First-principles data

Within RS-DDH, ZnAl<sub>2</sub>O<sub>4</sub> spinel is found to have a calculated maximum gap around the Fermi energy of 7.284 eV and a calculated gap between the highest occupied and lowest unoccupied levels of 7.284 eV.
A neutral S-on-Sn antisite in PdSnS4 (space group C2/m) (36-atom cell) was studied in DD-PBE0, where its calculated maximum gap around the Fermi energy equals 0.925 eV and its calculated gap between the highest occupied and lowest unoccupied levels equals 0.925 eV.
Neutral antisite Cd on the Zn sublattice (Cd<sub>Zn</sub>) in ordered Cd<sub>0.75</sub>Zn<sub>0.25</sub>S<sub>0.5</sub>Se<sub>0.5</sub> (space group Cmm2) (32-atom supercell) was studied in CAM-B3LYP, where its calculated maximum gap around the Fermi energy equals 4.375 eV and its calculated gap between the highest occupied and lowest unoccupied levels equals 4.375 eV.
Within TASK, As substituting for Zn in ZnO2 (space group Pa-3) (1 in 16) is found to have a calculated maximum gap around the Fermi energy of 2.117 eV and a calculated gap between the highest occupied and lowest unoccupied levels of 0.000 eV. In the lab, ZnO2 (Pa-3) shows a band gap of 4.6 eV (nanostructure, optical absorption).
A Se-for-Cl substitution (Se<sub>Cl</sub>) in Rb<sub>2</sub>LiLuCl<sub>6</sub> (space group Fm-3m) (16.7% Se doping) was studied in HSE06 (remark: doubtful: the step to a band edge, which was taken from another method's bands, may not hold here), where its calculated maximum gap around the Fermi energy equals 3.489 eV.
Y<sub>7</sub>RuO<sub>12</sub> (space group P1) (middle pair) was studied in r2SCANh, where its calculated maximum gap around the Fermi energy equals 1.892 eV, its calculated gap between the highest occupied and lowest unoccupied levels equals 1.892 eV, its net spin magnetisation per cell equals 2 μ_B and its maximum site-projected spin moment equals 0.757 μ_B.
Within TM, Ru substituting for Si (site 5 of 5) in SiC (space group P3m1) (1 in 20) (remark: doubtful) is found to have a calculated maximum gap around the Fermi energy of 0.525 eV. In the lab, undoped SiC (α, P63mc) shows a band gap of 3.1 eV (300 K).
GaAl<sub>6</sub>NP<sub>6</sub> (space group Cm) was studied in SG4, where its calculated maximum gap around the Fermi energy equals 0.782 eV and its calculated gap between the highest occupied and lowest unoccupied levels equals 0.782 eV.